Computed values

SevenNet-0 (machine-learned potential) predicts that matlockite PbFCl(1 0 0) surface [P4/nmm] (10.0 Å thick) has a surface energy of 0.27 J/m².

HSE06@PBE predicts that ordered Al0.5Ga0.5As(11-20) surface [P3m1] (4.0 Å thick) has a computed band gap of 2.61 eV.

WC gives LiMg2Pt(1 1 0) surface [Fm-3m] (6.8 Å thick) a density of states within about 0.2 eV of the Fermi level of 0.446 states/eV per atom.

vdW-DF-C09 gives In substituting for Zn in ZnCr2S4 [I41/amd] (1 in 4) (remark: doubtful: the moment doesn't fit the electron count, so bands are partly filled on this k-mesh) a computed gap between filled and empty levels of 0.000 eV.

rev-vdW-DF2 predicts that a N_O center in AlOCl (aluminum oxide chloride) [Pmmn] (substitution level 1/8) has a net spin moment of the cell of 0.999 μB and a largest spin moment on one atom of 0.454 μB.

DFT (PBE) gives a thin (110)-oriented layer of NiPd (around 8 Å thick, {100} surface in the parent cubic setting) a density of states within about 0.2 eV of the Fermi level of 1.637 states/eV per atom, a spin polarisation near the Fermi level of -77.70 % and a largest spin moment on one atom of 0.889 μB.

PBE+U gives a free-standing 2D crystal of ordered CrOBr0.5Cl0.5 a computed band gap of 1.57 eV.

PBEsol+D3(BJ) predicts that a V_Cd^{×} center (site 1 of 3) in Cd3Zn3S5Se [P3m1] (vs. pure elements, 36 atoms/cell) (remark: doubtful: it includes the strain energy of another functional's geometry) has a formation energy of 3.92 eV.

DFT (PBE) gives a C_Si^{×} center (next to 1 C) in Si3C2 [R-3m] (40-atom simulation cell) a largest shift of a host atom of 0.360 Å.

DFT (PBE) gives CrCS(1 0 0) surface [Pmn21] (4.3 Å thick) (remark: doubtful) an ionization energy of 5.08 eV.

DFT (PBE) predicts that a S_O center (site 1 of 3) in BaAl5O9 [P63/mmc] (substitution level 1/18) (remark: doubtful) has a density of states within about 0.4 eV of the Fermi level of 0.362 states/eV per atom.

DFT (PBEsol) gives the (0001) surface of C40 VSi2 [P6222] (4.2 Å film) a mean distance to the nearest neighbour of 2.428 Å, a distance between the film's outermost nuclei of 2.310 Å and a shortest distance between two atoms of 2.428 Å.

PW91 predicts that Li2SnN2(10-11) surface [P-3m1] (5.1 Å thick) has a surface energy of 0.81 J/m².

DFT (PBEsol) gives ordered Si3Ge0.5Sn1.5C [Cm] (remark: doubtful: the cell and its end members may not have kept one structure) an energy of mixing from Si2GeSn and Si2CSn in the Cm structure of 88.08 meV/atom.

DFT (PBE) predicts that a (1 0 0) slab of NaBiS2 (sodium bismuth sulfide) [Fdd2] (8.1 Å thick) has an electron affinity of 3.09 eV.

In the lab, bulk PbS0.5Se0.5 (alloy, Fm-3m) shows a band gap of 0.33 eV (300 K). DFT-LDA predicts that ordered PbS0.5Se0.5(11-20) surface [R-3m] (4.2 Å thick) has a computed smallest direct gap of 1.757 eV.

DFT (PBE) gives Re2RuPtSi2(1 0 0) surface [Pmn21] (7.9 Å thick) a work function of 5.10 eV.

HSE06 hybrid DFT predicts that ordered Cd0.5Mg0.5Te [P-4m2] has a computed band gap of 2.36 eV.

AM05 predicts that a Pt_Ru center in RuCuAl4 [P4/nmm] (substitution level 1/4) (remark: doubtful: it includes the strain energy of another functional's geometry) has a substitution energy of -1.77 eV.

AM05 predicts that a Si_Ni^{×} center in fluorite-type nickel disilicide (24-atom host supercell, Ni-rich regime) (remark: doubtful: it includes the strain energy of another functional's geometry) has a formation energy of 3.61 eV.

DFT-LDA predicts that a V_N^{×} center (site 3 of 6) in InAl2N3 [Cm] (vs. pure elements, 36 atoms/cell) has a formation energy of 4.94 eV.

DFT (PBE) predicts that LiNCO [Cm] has a static dielectric constant of 11.1.

DFT-LDA predicts that SiGe3S4Se4 [P1] has an electron effective mass of 0.52 electron masses.

PBE+D3(BJ) gives TiSn3S7Se [Cm] a volume of 22.1 Å³ per atom.

DFT (PBEsol) predicts that a Sb_Te center (next to 2 Be and 2 Hg) in BeHgZn2Te4 [Pmm2] (substitution level 1/16) has a lattice constant a of 4.261 Å, a lattice constant b of 4.224 Å, a lattice constant c of 12.36 Å, a mean distance from the doped site to its 4 nearest neighbours of 2.582 Å and a change in volume per atom of -0.380 %.

WC gives TaVH [Cm] (remark: doubtful: it includes the strain energy of another functional's geometry) a formation energy of -0.18 eV per atom.

DFT (PBEsol) gives Ga2NAs [Pmc21] a density of states within about 0.4 eV of the Fermi level of 0.062 states/eV per atom.

DFT-LDA predicts that a Cl_C center in Hf2TiCN2 [P3m1] (substitution level 1/4) has a density of states within about 0.4 eV of the Fermi level of 0.338 states/eV per atom.

SevenNet-l3i5+D3(BJ) (machine-learned potential) gives half-Heusler ZrPtSn(1 1 0) surface (11.3 Å thick) a surface energy of 1.71 J/m².

DFT (PBE) predicts that Ti2C (dititanium carbide) [I41/amd] has a density of states within about 0.4 eV of the Fermi level of 0.738 states/eV per atom.

r2SCAN meta-GGA gives Ga3Al2AsSb4 [Cm] a mean distance from Al to its 4 nearest neighbours of 2.629 Å.

DFT (PBE) gives a Mg_Cd^{×} center in ordered Mg0.5Cd0.5S0.5Se0.5 [Pmm2] (32-atom simulation cell) a computed widest gap near the Fermi level of 1.943 eV and a computed gap between filled and empty levels of 1.943 eV.